Computed values

Al₆Cu₂NiCoIr₂ in I4mm; SevenNet-l3i5 (machine-learned potential); formation energy from the elements: -0.63 eV per atom
Sn₂Ir₂Cd in P3̄m1, biaxial ε∥ = +3%, (0001) plane; HSE06 hybrid DFT; N(E) within ~0.2 eV of EF: 0.388 states/eV per atom; energy difference ΔE with respect to the unstrained lattice: 24.08 meV/atom; average in-plane normal stress (+ tensile, − compressive): 6.194 GPa
Cu₃Nb in I4/mmm; PET-OMAD-S (machine-learned potential); softest optical mode frequency at q = 0 (negative if unstable): 166.5 cm^-1
In₃AgLa₂ in P3m1, at a pressure of 6 GPa; DFT (PBEsol); softest optical mode frequency at q = 0 (negative if unstable): 83.23 cm^-1
FeC2N2S2 in C2/m; BEEF-vdW (remark: not the ground state); net magnetization: 0.57 μB per atom
SnIn₂AgAu₂ in P4̄m2, -2.25% (001) biaxial strain, out-of-plane dimension fixed; HSE06 hybrid DFT (remark: doubtful); energy difference ΔE with respect to the unstrained lattice: 13.48 meV/atom
ZrIr2Zn in P4/mmm, +1.5% biaxial strain in the (110) plane; PET-OMat-S (machine-learned potential) (remark: without LO-TO splitting); highest phonon wavenumber at q = 0 (without LO–TO splitting): 206 cm^-1
KLaS2 in R-3m, -3% uniaxial strain along [1-100]; PBEsol+D3; average volume per atom: 27.6 Å3/atom [experimental value: unstrained KLaS2 (R-3m): volume 28.79 Å³/atom (300 K, diffraction)]
AuCaAs in P6̄m2, ε = +4.5% along [11̄00], all other strain components zero; HSE06 hybrid DFT; N(E) within ~0.2 eV of EF: 0.159 states/eV per atom; average vF: 4.137 10⁵ m/s; energy difference ΔE with respect to the unstrained lattice: 19.25 meV/atom; uniaxial stress (tension positive): 5.608 GPa
PbCa₃S₄ in P4/mmm, at a pressure of 2 GPa; r2SCAN meta-GGA (remark: without LO-TO splitting); highest phonon wavenumber at q = 0 (without LO–TO splitting): 290 cm^-1
YSc3C2 in R-3m; DFT (PBEsol); formation energy from the elements: -0.44 eV per atom
Ca₂AsCl in P4/mmm; PET-MAD-S 1.6 (machine-learned potential); VRH shear modulus G: 33.74 GPa; isotropic Young's modulus in the Voigt–Reuss–Hill (VRH) scheme: 80.49 GPa; stiffness matrix element C11: 78.26 GPa; stiffness matrix element C12: 26.74 GPa; stiffness matrix element C13: 10.48 GPa; stiffness matrix element C33: 149.4 GPa
CsBaSb in P4/nmm; optB88-vdW; average volume per atom: 51.2 Å3/atom
TaBa₂O₄ in I4/mmm; SevenNet-0 (machine-learned potential); bulk elastic modulus: 80 GPa
Ca₂K₂IBr₅ in Amm2; HSE06 hybrid DFT; average volume per atom: 34.7 Å3/atom
Kr in P6₃/mmc, at a pressure of 3 GPa; vdW-DF3-opt1; softest optical mode frequency at q = 0 (negative if unstable): 48.38 cm^-1
HfNbCr4 in F-43m, +3% biaxial strain in the (110) plane; DFT (PBEsol) (remark: without LO-TO splitting); highest phonon wavenumber at q = 0 (without LO–TO splitting): 372 cm^-1
Sc₄Ba₃O₉ in R3̄; MACE-MPA-0 (machine-learned potential); softest optical mode frequency at q = 0 (negative if unstable): 51.99 cm^-1
ZnLiZr₂Sc₈ in I4/mmm; r2SCAN meta-GGA; formation energy from the elements: -0.03 eV per atom
V₂Ti₄C₃ in P31m; SevenNet-l3i5 (machine-learned potential); softest optical mode frequency at q = 0 (negative if unstable): 202.7 cm^-1
MgO in Fm3̄m, uniaxial strain ∥ [111]: +0.5%; DFT-LDA; energy difference ΔE with respect to the unstrained lattice: 0.260 meV/atom; uniaxial stress (tension positive): 1.806 GPa
Cd₃MgSeS₃ in R3m; LMBJ; me*: 0.26 m_e
GaZn₂AgBa in Imm2, at a pressure of 4 GPa; WC; computed band gap: 0.00 eV
Ga₆N₅P in P31m; HSE06 hybrid DFT; computed minimum direct energy gap: 2.484 eV; hole effective mass (harmonic mean over directions): 0.470 m_e
Ni₂CoPt₆Zn₃ in C2/m, with the lattice vectors of Mg₃Pt₆CoNi₂; r2SCAN meta-GGA; net magnetization: 0.40 μB per atom
Zr₂HfS₂Se₄ in P3m1; HSE06+D3(BJ); average volume per atom: 22.9 Å3/atom
TaNb2W2Mo in Amm2; DFT (PBEsol); formation energy from the elements: -0.09 eV per atom
Al₂PdV in P4/mmm; HSE06 hybrid DFT; average volume per atom: 14.1 Å3/atom
CaMn2O8 in P-3m1; HSE06+D3 (remark: doubtful: it relaxed to a cell whose proportions differ from the given one's by over 8%); computed band gap: 3.11 eV
VZrTi₂Ge₂ in P4̄m2, biaxial ε∥ = -0.5%, (001) plane; r2SCAN meta-GGA; N(E) within ~0.2 eV of EF: 0.849 states/eV per atom
MgTi₂LaC in P4/mmm; DFT-LDA; computed band gap: 0.00 eV
Cd5OTe4 in I-4m2; r2SCAN+D3(BJ); formation energy from the elements: -0.57 eV per atom